{"formula": "Al1 Ga1 Sb2", "sg": "R3m", "xc": "PBEsol", "remark": "doubtful: the gap is so narrow that the bands may be inverted", "effective mass of electrons [m₀]": 0.03}
{"formula": "proustite Ag3AsS3", "case": "(0001) in-plane biaxial strain of -2.4%", "xc": "PBE", "remark": "doubtful", "effective mass of electrons [m₀]": 0.45}
{"formula": "Zr3Al3C5", "sg": "P63/mmc", "case": "-1.2% biaxial strain in the (11-20) plane", "xc": "PBEsol", "cell volume per atom [Å3/atom]": 12}
{"formula": "MgAl3B8", "sg": "C2/m", "xc": "optB88-vdW", "remark": "doubtful: it includes the strain energy of another functional's geometry", "heat of formation [eV atom⁻¹]": -0.1}
{"formula": "CaIrO3-type MgGeO3", "xc": "RPBE", "remark": "doubtful: it includes the strain energy of another functional's geometry", "ΔE relative to C2/c [meV atom⁻¹]": 151.6}
{"formula": "Hf1 N6 Nb5", "sg": "P-6m2", "xc": "vdW-DF2", "cell volume per atom [Å3/atom]": 12}
{"formula": "Co3 Ni1 Si8", "sg": "I4/mmm", "case": "(001) in-plane biaxial strain of +2.25%", "xc": "PBEsol", "cell volume per atom [Å3/atom]": 13}
{"formula": "Ag1 Ir1", "sg": "P-6m2", "case": "lattice fixed to that of CoAg", "xc": "PBEsol", "mean density of states in a window of roughly ±0.2 eV centred on EF [states/eV per atom]": 1.211, "average vF [10⁵ m/s]": 3.180}
{"formula": "Fe2PtNi", "sg": "Pmmm", "case": "+4.5% biaxial strain in the (010) plane", "xc": "PBEsol", "cell volume per atom [Å3/atom]": 13}
{"formula": "ThCr2Si2-type YIr2Si2", "case": "P = 6 GPa", "xc": "LDA", "remark": "doubtful", "d_min(Si–first shell) [Å]": 2.338, "largest Si–ligand distance in the first coordination shell [Å]": 2.357}
{"formula": "CuPt-ordered In2PAs", "sg": "R3m", "case": "-0.5% [0001] uniaxial strain", "xc": "PBEsol", "remark": "without LO-TO splitting", "highest phonon wavenumber at q = 0 (without LO–TO splitting) [1/cm]": 302}
{"formula": "t-ZrO2", "case": "(110) in-plane biaxial strain of +1%", "xc": "GW (G₀W₀@PBE)", "calculated band gap [eV]": 5.5, "observed": "unstrained ZrO2 (tetragonal, P42/nmc): band gap 5.8 eV"}
{"formula": "Ge1 Sn1 Te2", "sg": "P4mm", "xc": "rVV10", "cell volume per atom [Å3/atom]": 32}
{"formula": "C3 Hf2 Ti1", "sg": "P2/m", "case": "(001) in-plane biaxial strain of -1.2%", "xc": "PET-OMat-S (machine-learned potential)", "energy difference ΔE with respect to the unstrained lattice [meV atom⁻¹]": 5.250, "half-trace of the in-plane stress tensor (compression negative) [GPa]": -6.049}
{"formula": "Sb2 Se1 Te2", "case": "atomically thin sheet, +1.6% in-plane biaxial strain", "xc": "r2SCAN", "remark": "doubtful", "E_vac − E_VBM [eV]": 5.2}
{"formula": "L12 ScAl3", "xc": "LDA", "cell volume per atom [Å3/atom]": 16}
{"formula": "Br1 F2 Na1", "sg": "R-3m", "case": "lattice fixed to that of NaIF2", "xc": "GW (G₀W₀@PBE)", "calculated minimum direct band gap [eV]": 7.123}
{"formula": "double perovskite MgLa2ZrO6", "case": "+0.75% [100] uniaxial strain", "xc": "MACE-MPA-0 (machine-learned potential)", "cell volume per atom [Å3/atom]": 14}
{"formula": "As3 In4 P1", "sg": "P-43m", "xc": "GFN1-xTB (tight binding)", "cell volume per atom [Å3/atom]": 28}
{"formula": "siderite (FeCO3)", "sg": "R-3c", "xc": "SevenNet-l3i5 (machine-learned potential)", "remark": "not the ground state", "cell volume per atom [Å3/atom]": 10, "observed": "volume 9.77 Å³/atom (diffraction)"}
{"formula": "Br4 F1 Na5", "sg": "I4/mmm", "xc": "SevenNet-0 (machine-learned potential)", "bulk modulus K [GPa]": 23}
{"formula": "As1 Ba1 Cl1 Mn1", "sg": "Cm", "case": "(001) in-plane biaxial strain of +1.2%", "xc": "LDA", "maximum atom-resolved spin moment [μ_B]": 3.891}
{"formula": "Be15 Co8 Zr6", "sg": "Fm-3m", "xc": "PBE", "cell volume per atom [Å3/atom]": 11}
{"formula": "Ga1 In1 N6 Sc4", "sg": "C2/m", "case": "(001) in-plane biaxial strain of -1.5%", "xc": "PBE", "lattice parameter a [Å]": 16.18, "unit-cell parameter b [Å]": 3.162, "lattice constant c [Å]": 5.613, "mass density [g/cm³]": 5.478, "nearest-neighbor distance averaged over all atoms [Å]": 2.195, "d_min(N–first shell) [Å]": 2.167}
{"formula": "Al2 As3 Cr6 Ga1 Mg1", "sg": "P-6m2", "xc": "TPSS", "mean density of states in a window of roughly ±0.4 eV centred on EF [states/eV per atom]": 0.678}
{"formula": "Al3 C5 Hf3", "sg": "P6_3/mmc", "xc": "vdW-DF-C09", "remark": "doubtful: it includes the strain energy of another functional's geometry", "heat of formation [eV atom⁻¹]": -0.7}
{"formula": "Ge1 O8 Ti2 Zr1", "sg": "I-4m2", "xc": "r2SCAN", "calculated minimum direct band gap [eV]": 2.209}
{"formula": "CsCdI3", "sg": "Pm-3m", "xc": "SevenNet-0 (machine-learned potential)", "G_Hill [GPa]": 8.42, "polycrystalline Young's modulus (Hill) [GPa]": 22.20, "elastic stiffness constant C11 [GPa]": 34.66, "elastic stiffness constant C12 [GPa]": 13.27, "elastic stiffness constant C44 [GPa]": 7.16, "ν_VRH": 0.319}
{"formula": "hexagonal GaN", "xc": "PBEsol", "bulk modulus K [GPa]": 185, "observed": "bulk modulus 204 GPa (wurtzite)"}
{"formula": "Al3 O8 Sc1 Zn2", "sg": "R-3m", "case": "(0001) in-plane biaxial strain of -0.8%", "xc": "WC", "energy difference ΔE with respect to the unstrained lattice [meV atom⁻¹]": 1.528, "half-trace of the in-plane stress tensor (compression negative) [GPa]": -3.077}
{"formula": "cubic SrSnO3", "sg": "Pm-3m", "case": "P = 10 GPa", "xc": "rigid-ion Morse (force field)", "cell volume per atom [Å3/atom]": 13, "observed": "SrSnO3 (Pnma) at ambient pressure: volume 13.13 Å³/atom (diffraction)"}
{"formula": "Mg1 O6 Si2 Zn1", "sg": "R3", "case": "-3.6% [11-20] uniaxial strain", "xc": "PBE", "remark": "doubtful", "harmonic average of the effective mass of holes over crystal directions [m₀]": 2.123}